GaAlNP (space group P3m1), (11-20)-oriented surface, 7.0-Å-thick slab / WC / IP: 5.30 eV
Y2ScAlO6, (11-20)-oriented slab, ~8 Å thick, outermost O replaced by Se / HSEsol / IP: 7.45 eV
SiGe (space group P-6m2), (0001) surface, 12.9 Å film, hydrogen-capped / r²SCAN / IP: 4.49 eV
ZrSSe (space group P-3m1), sheet, 4 layers / HSE / IP: 6.20 eV
Sn2GeSTe2 (space group P3m1), (11-20) surface, 4.2 Å film / HSE / IP: 5.08 eV
α-cristobalite GeO2 (space group P41212), (001) surface, 7.2 Å film / GGA-PBEsol / IP: 8.05 eV
aluminum nitride, (10-10)-oriented slab, ~8 Å thick, outermost Al replaced by Sc / r²SCAN / IP: 3.71 eV
MgCdSe2 (space group P3m1), (11-20) surface, 6.5 Å film / HSE06@PBE / IP: 6.57 eV
hexagonal zinc telluride (space group P63mc), (10-10)-oriented surface, 15.1-Å-thick slab / RPBE+D3 / IP: 5.11 eV; vs lab value: ZnTe (cubic): ionisation energy = 5.76 eV (298 K, photoelectric threshold)
WMoO6 (space group Pmc21), sheet, 1 layer / GGA-PBE (remark: doubtful) / IP: 8.58 eV
ordered Ga0.5Al0.5P (space group P3m1), (11-20)-oriented surface, 9.6-Å-thick slab / PBE+D3(BJ) / IP: 5.60 eV
TaVO5 (space group P21/m), (010)-oriented surface, 9.3-Å-thick slab / GGA-PBEsol / IP: 6.37 eV
Al3P2As (space group Imm2), (100)-oriented surface, 7.8-Å-thick slab / HSE / IP: 6.15 eV
monoclinic lithium carbonate, (001)-oriented surface, 11.5-Å-thick slab / HSE06@PBE / IP: 7.52 eV
Bi2Te2S (space group R3m), sheet, 1 layer / PBE+D3(BJ) (remark: doubtful) / IP: 5.27 eV
rock-salt yttrium nitride (space group Fm-3m), (001)-oriented surface, 9.7-Å-thick slab / DFT-LDA / IP: 3.48 eV
zinc-blende indium phosphide, (110)-oriented surface, 6.3-Å-thick slab / r²SCAN / IP: 5.43 eV; vs lab value: ionisation energy = 5.85 eV ((110) face, photoemission)
arsenic triselenide, 2D sheet / DFT-LDA / IP: 5.44 eV
corundum-type In2O3 (space group R-3c), (0001) surface, 9.7 Å film / HSE / IP: 7.50 eV; vs lab value: In2O3 (Ia-3): ionisation energy = 8.15 eV
Cd2ZnS2Se (space group I-4m2), (100) surface, 8.1 Å film / r²SCAN+D4 / IP: 5.97 eV
Ga2AlP2As (space group P3m1), (11-20)-oriented surface, 5.9-Å-thick slab / HSE06@PBE / IP: 5.82 eV
chalcopyrite copper indium sulfide, (110)-oriented surface, 5.9-Å-thick slab / GGA-PBE / IP: 5.23 eV; vs lab value: CuInS2 (I-42d): ionisation energy = 5.05 eV
cadmium chloride (space group P-4m2), 2D sheet, 2-layer / PBE0@PBE / IP: 9.26 eV
cesium platinum iodide (space group Fm-3m), (111)-oriented surface, 19.5-Å-thick slab / GGA-PBE / IP: 5.37 eV
MgSn5O6 (space group Pmm2), 2D sheet, 1-layer-thick film / rVV10 (remark: doubtful: it relaxed to a cell whose proportions differ from the given one's by over 8%) / IP: 5.47 eV
ordered In0.5AlGa0.5Se3 (space group Cm), 2D sheet, 2-layer / PBE+D3 (remark: doubtful) / IP: 5.82 eV
ordered Ge0.5Si0.5O2 (space group Cmmm), (100)-oriented surface, 6.1-Å-thick slab / HSE06@PBE / IP: 9.59 eV
wurtzite aluminum antimonide (space group P63mc), (11-20)-oriented surface, 8.7-Å-thick slab / LAK / IP: 5.25 eV; vs lab value: AlSb (phase not stated): ionisation energy = 5.22 eV (photothreshold)
ordered MoSe0.5S0.5Te, 2D sheet / GGA-PBE (remark: doubtful) / IP: 4.61 eV
skippenite (Bi2Se2Te), 2D sheet, 3-layer / HSE06@PBE / IP: 5.86 eV
Mo3Se2S4 (space group P1), 2D sheet, 1-layer-thick film / HSE06@PBE / IP: 5.76 eV
ordered HgSe0.8Te0.2 (space group I-4m2), (100)-oriented surface, 6.6-Å-thick slab / r²SCAN / IP: 5.32 eV